Computed values

| crystal | space group | system | lab value | theory | result |
|---|---|---|---|---|---|
| AuInS2 | P6_3/mmc | - | - | r2SCAN | volume per atom 24 Å^3/atom |
| Mn5Co6Ga | Cmmm | - | - | r2SCAN | theoretical density 8.45 g/cm^3; formation energy ΔEcp relative to the most competing phases 51 meV atom⁻¹; cohesive energy of the solid 4.08 eV per atom; density of states at the Fermi level 0.58 per eV per atom |
| Sr5Ag2O8 | I4/mmm | - | - | r2SCAN | aa component of the lattice thermal conductivity tensor at 300 K (BTE with r2SCAN force constants) 4.24 W/(m K); lattice contribution to the thermal conductivity along b at 300 K (Boltzmann transport, r2SCAN meta-GGA) 4.24 W/(m K); lattice thermal conductivity κL in the c direction at 300 K from the phonon BTE with the r2SCAN functional 4.99 W/(m K); phonon mean free path at 50% cumulative lattice thermal conductivity at 300 K (BTE, r2SCAN) 16.9 nm; lattice contribution to the thermal conductivity at 300 K (directional average, single isotope per element, r2SCAN + BTE) 4.50 W/(m K); proportion of heat-carrying phonon scattering due to four-phonon interactions in an r2SCAN BTE calculation at 300 K 9.3 % |
| GeTe | Cmcm | - | - | Boltzmann equation in r²SCAN+D4 | relative coherence contribution to the lattice thermal conductivity at 300 K (BTE, r2SCAN) 1.01 %; r2SCAN BTE mode-averaged phonon linewidth normalized by frequency at 300 K 1.60 % |
| shandite (Ni3Pb2S2) | - | - | - | r2SCAN | net magnetic moment μ 0.0 μB per atom |
| GdScO3 | P6_3cm | - | GdScO3 (perovskite, Pnma): density = 6.638 g/cm³ (from unit-cell volume) | r2SCAN | theoretical density 6.04 g/cm^3; formation energy ΔEcp relative to the most competing phases 29 meV atom⁻¹; cohesive energy of the solid 7.09 eV per atom |
| BaZn3Al2 (20-21) | P6/mmm | - | - | r²SCAN+rVV10 | work function Φ 3.1 eV |
| Ta2MnAl3 | R-3m | (21-31) surface | - | r2SCAN | surface formation energy 2.3 J/m^2 |
| Pb2IClF2 | P4/nmm | - | - | DD-r²SCANH with spin-orbit coupling | bandgap difference (lowest direct − fundamental, DD-r2SCANH) 0.00 eV |
| Bi5Ru2O12 | C2/m | - | - | r2SCAN | formation energy -1.2 eV per atom |
| ZrCu4Si2 | P4_2/mnm | - | - | r2SCAN | r2SCAN square-wire resistivity ρ (w = 8 nm, T = 300 K) 36.1 μΩ cm |
| Zr3Co3Ga | Cmcm | - | - | r2SCAN | volume per atom 16 Å^3/atom |
| Ni(BF4)F | C2/c | - | - | Boltzmann equation in r²SCAN+U | r2SCAN+U average phonon linewidth-to-frequency ratio at 300 K 20.1 % |
| Pr2(CN2)3 | C2/m | - | - | r²SCAN+rVV10 | B0 99 GPa |
| Mg3In2Se6 | P-3m1 | - | - | r2SCAN | formation energy -1.1 eV per atom |
| NiRh2S4 | Fd-3m | - | - | r2SCAN | current spin polarisation (positive for majority spin) 0.00 %; smallest principal value of the plasma frequency tensor 2.12 eV; plasma frequency maximized over polarization directions 2.12 eV; product of bulk resistivity and electron mean free path 29.3 10⁻¹⁶ Ω m²; resistivity–mean free path product along the most favorable axis 29.3 10⁻¹⁶ Ω m²; ρλ along the worst axis 29.3 10⁻¹⁶ Ω m² |
| Sc8As4S3 | R-3m | - | - | r²SCAN, with independent particles | optical constant k of the film at 248 nm 1.70; n (film, λ = 248 nm) 2.16 |
| PrHg6 | P4/mmm | - | - | r2SCAN | volume per atom 26 Å^3/atom |
| orthorhombic Y2TiO5 | Pnma | - | - | Boltzmann equation in r²SCAN | relative coherence contribution to the lattice thermal conductivity at 300 K (BTE, r2SCAN) 7.27 %; κL anisotropy (max/min) at 300 K from the r²SCAN phonon BTE 1.69; 300 K lattice thermal conductivity (LTC) in the lowest-κ direction from r2SCAN Boltzmann transport calculations 6.30 W/(m K); r2SCAN BTE mode-averaged phonon linewidth normalized by frequency at 300 K 1.97 %; r2SCAN direction-averaged lattice thermal conductivity κL at 300 K 7.9 W/(m K) |
| InS | P63/mmc | - | InS (orthorhombic, Pnnm): band gap = 2.07 eV (4.2 K) | DD-r²SCANH with spin-orbit coupling | calculated Eg 2.1 eV |
| Cu6Ag | Immm | - | - | r2SCAN | net magnetic moment μ 0.0 μB per atom |
| InSbTe3 | R3m | - | - | r²SCANh | volume per atom 33 Å^3/atom |
| Hg2CdSeS2 | Cmc21 | - | - | MPB, on r²SCAN+rVV10 with the gap of HSE06 | minimum pitch between two waveguides at 1550 nm 1212 nm |
| CaB2O4 | Pbcn | - | - | Meep, on r²SCAN+rVV10 with the gap of HSE06 | flat-lens zone efficiency η under 532 nm illumination 11.3 % |
| MgAs4 | P4_12_12 | - | - | Boltzmann equation in r²SCAN | relative coherence contribution to the lattice thermal conductivity at 300 K (BTE, r2SCAN) 5.16 %; κL anisotropy (max/min) at 300 K from the r²SCAN phonon BTE 1.33; 300 K lattice thermal conductivity (LTC) in the lowest-κ direction from r2SCAN Boltzmann transport calculations 2.45 W/(m K); r2SCAN BTE mode-averaged phonon linewidth normalized by frequency at 300 K 1.26 %; r2SCAN direction-averaged lattice thermal conductivity κL at 300 K 2.99 W/(m K) |
| Cu2ZnSiSe3S | P1 | bands: hse06, direction: fastest, kelvin: 300, field: 20, length: 50 | - | ensemble Monte Carlo (on r²SCAN's valleys corrected by HSE06) | electron peak velocity v_peak 1.40 10⁷ cm/s; applied field needed to bring electrons to 90% of their highest drift velocity 18 kV/cm; electron peak-velocity field 25 kV/cm; relative decrease in electron velocity between the peak-velocity field and twice that field 23 %; electron vd (20 kV/cm) 1.342 10⁷ cm/s; electron ⟨E⟩ at 20 kV/cm 0.105 eV |
| PtGe2 | Pnnm | - | - | the bands' velocities (r²SCAN, with PBEsol's spin-orbit correction) | bare plasma frequency from the r2SCAN functional, after any correction for spin-orbit effects 3.95 eV |
| LiLa2RuO6 | P21/c | - | volume = 12.20 Å³/atom (diffraction) | r2SCAN | volume per atom 12 Å^3/atom |
| AlZr4N3 | P6_3/mmc | gap: HSE06, wavelength: 365, period: 100, width: 30, height: 150 | - | Meep, on PBEsol | 365 nm extinction ratio as a wire-grid polarizer 18.0 dB; TM transmittance of the wire-grid polarizer at 365 nm 62 % |
| LiGeBO4 | I-4 | temperature: 300, mass of: Li, mass: 87.6 | - | Boltzmann equation in the hybrid HSE06, with Li's mass set to 87.6 | ⟨κl⟩ (300 K, BTE, HSE06, one element assigned a different mass) 8.26 W/(m K); largest principal value of the HSE06 BTE lattice thermal conductivity tensor at 300 K after mass substitution on one element 8.46 W/(m K); smallest eigenvalue of κ_lat (HSE06, phonon BTE, T = 300 K, one element's mass altered) 7.85 W/(m K); HSE06 BTE anisotropy factor of κ_lat (max/min over directions) at T = 300 K with the mass of one atomic species changed 1.08; HSE06-BTE mean phonon thermal conductivity κph at 300 K with no isotope disorder and the mass of one element substituted 8.60 W/(m K); mean relative phonon linewidth at 300 K (BTE, HSE06, one element's mass changed) 1.25 % |
| stannite-type Cu2ZnSiS4 | - | - | - | r2SCAN | aa component of the lattice thermal conductivity tensor at 300 K (BTE with r2SCAN force constants) 7.82 W/(m K); lattice contribution to the thermal conductivity along b at 300 K (Boltzmann transport, r2SCAN meta-GGA) 7.82 W/(m K); lattice thermal conductivity κL in the c direction at 300 K from the phonon BTE with the r2SCAN functional 7.61 W/(m K); phonon mean free path at 50% cumulative lattice thermal conductivity at 300 K (BTE, r2SCAN) 194.6 nm; lattice contribution to the thermal conductivity at 300 K (directional average, single isotope per element, r2SCAN + BTE) 7.83 W/(m K); four-phonon contribution to the total scattering rate of heat-carrying phonons at 300 K (r2SCAN) 13.4 % |
| GdAl2 | Fd-3m | - | bulk modulus = 78 GPa | r2SCAN | B0 82 GPa |